Formula  Symmetry  Method  Compression modulus [GPa]  lab value
Ti4GaSi3Se4  P-42m  r²SCAN  107  -
MoTi8C6Sb2  Cm  r²SCAN  162  -
PbCaSb2O7  Imma  r²SCAN  155  -
Ir13Fe3  Amm2  r²SCAN  320  -
Li3Y7Ge2S8  P-1  r²SCAN  62  -
KBa2VO5  I4/mcm  r²SCAN  59  -
Nb8Si11As5  Pmm2  r²SCAN  166  -
Cd5Hg4Se4S5  C222  r²SCAN+rVV10  58  -
Li3NaS2  P2_1/m  r²SCAN  41  -
Nb12Ta7N20  P-6m2  r²SCAN  340  -
PdPt4Ag5F2  P-3m1  r²SCAN  164  -
MgPtZn2  I4/mmm  GGA-PBEsol  125  -
SnCuAgTe3  P2_1/m  r²SCAN+rVV10  41  -
NbTaK2O4  Pmma  r²SCAN+rVV10  162  -
hexagonal-diamond germanium  P6_3/mmc  r²SCAN  71  Ge (diamond structure, Fd-3m): bulk modulus = 77 GPa (single crystal)
Ti7B4O3  Immm  r²SCAN  229  -
manganese mononitride (MnN)  P4  r²SCAN  199  MnN (I4/mmm): bulk modulus = 173 GPa (powder, X-ray diffraction in a diamond anvil cell)
Cu5CdSi8O20(OH)4  P1  r²SCAN+U+rVV10  69  -
NbO5As  P4/n  r²SCAN+rVV10  67  -
Ni3CoYB  P6/mmm  r²SCAN  158  -
CuCaSb  P4/nmm  r²SCAN+rVV10  61  -
AlTlAu2Th  P4/nmm  r²SCAN  98  -
Zr6La7SrN14  R-3  r²SCAN  172  -
Heusler AlZrCu2  -  r²SCAN  141  -
NiCoWVB2  Pmn2_1  r²SCAN  317  -
V14N15  R-3m  r²SCAN  350  -
CuTiSi  P-62m  r²SCAN  151  -
Li3Hf9N11  P2/m  r²SCAN  217  -
As17H17S23  P1  r²SCAN+rVV10  10  -
lithium tetrasilicate (Li2Si4O9)  P-1  r²SCAN  55  -
Ca3ZnC  Pm-3m  r²SCAN  42  -
Fe2Mn3Ge2Si  Cmcm  r²SCAN  118  -